DFT results

compound; symmetry; method; remark; calculated VBM–CBM gap [eV]; expt.
TlDySe2; R-3m; r²SCAN+rVV10; 4f levels left out; 1.43; -
Hf5ZnSn3; P6_3/mcm; r2SCAN; -; 0.00; -
antiperovskite Li3HSe; -; HSE06; -; 4.42; -
Np2Cl8F; P-1; r²SCAN+rVV10; -; 0.05; -
Ti11O14; P-1; HSE06; -; 0.85; -
ordered K1.5Na0.5BeF4; P-3m1; HSE06; -; 9.27; -
Rb3Na2IrO6; C2/m; HSE06; -; 0.90; -
C20H14OS; P2_1/m; HSE06; -; 1.87; -
germanium monophosphide; R-3m; HSE06; -; 0.25; GeP (C2/m): band gap 0.9 eV
Na2LaPuSe4; P2/m; r²SCAN+rVV10; -; 0.99; -
RbAgPo; P6_3/mmc; HSE06; -; 0.46; -
Zr4Co7Ge6; Im-3m; r2SCAN; -; 0.00; -
BiMgZnO4; Imma; HSE06; -; 0.78; -
LiSb3O4Br2; Amm2; HSE06; -; 2.50; -
Ca2CePaP4; P2/m; HSE06; -; 0.75; -
RbV3F9; P6/mmm; HSE06; -; 0.00; -
CuZnSi4O10; P4/ncc; r2SCAN; -; 2.03; -
RaEuHfZrO6; F-43m; HSE06; -; 2.81; -
BaTaSbO6; P-31c; r2SCAN; -; 3.55; -
Ba3Fe2GaO9; P-3m1; r²SCAN+U; -; 0.00; -
NASICON-type magnesium titanium phosphate; -; HSE06; -; 4.35; -
Y4IrCl5; C2/m; HSE06; -; 0.00; -
Ni2PaO6; C2/m; HSE06; -; 0.00; -
Rb2CaHfTe4; P2/m; HSE06; -; 1.00; -